Calculated properties

| Crystal | Symmetry | Case | expt. | Functional | Result |
|---|---|---|---|---|---|
| layered CoLiO2 | - | at 3 GPa | CoLiO2 (R-3m) at ambient pressure: thermal conductivity 4 W/(m K) (polycrystal, 280 K, steady-state) | DFT-PBEsol | lowest zone-center optical phonon frequency (negative if imaginary) 259.3 cm^-1; orientation-averaged phonon thermal conductivity at 300 K 32.82 W/m-K; lattice thermal conductivity perpendicular to the c axis at 300 K 44.83 W/m-K; κ_ph ∥ c at 300 K 8.800 W/m-K; Tr(κ_L)/3 at 300 K with zero isotopic mass variance 33.43 W/m-K |
| Be | P63/mmc | at 10 GPa | - | MACE-MPA-0 (machine-learned potential) | lowest zone-center optical phonon frequency (negative if imaginary) 507.3 cm^-1 |
| CCaN2 | R-3m | - | - | DFT-PBEsol | lowest zone-center optical phonon frequency (negative if imaginary) 249.6 cm^-1; orientation-averaged phonon thermal conductivity at 300 K 16.39 W/m-K; lattice thermal conductivity perpendicular to the c axis at 300 K 15.61 W/m-K; κ_ph ∥ c at 300 K 17.93 W/m-K; Tr(κ_L)/3 at 300 K with zero isotopic mass variance 16.60 W/m-K |
| TaNbMoC2 | R3m | - | - | DFT (r2SCAN) | lowest zone-center optical phonon frequency (negative if imaginary) 105.8 cm^-1 |
| AgAl5 | P2/m | - | - | DFT-PBEsol | lowest zone-center optical phonon frequency (negative if imaginary) 75.75 cm^-1; λ_e-ph 0.471; mean free path of electrons at 300 K 13.06 nm |
| delta-TiH2 | Fm-3m | - | - | MACE-MPA-0 (machine-learned potential) | lowest zone-center optical phonon frequency (negative if imaginary) 1049 cm^-1 |
| Lu | P63/mmc | +2% uniaxial strain along [0001], other dimensions held | - | PET-OMAD-S (machine-learned potential) | lowest zone-center optical phonon frequency (negative if imaginary) 63.17 cm^-1 |
| InLuN3Sc | I4mm | - | - | DFT-PBEsol | lowest zone-center optical phonon frequency (negative if imaginary) 102.4 cm^-1; orientation-averaged phonon thermal conductivity at 300 K 11.25 W/m-K; lattice thermal conductivity perpendicular to the c axis at 300 K 13.44 W/m-K; κ_ph ∥ c at 300 K 6.878 W/m-K; Tr(κ_L)/3 at 300 K with zero isotopic mass variance 11.26 W/m-K |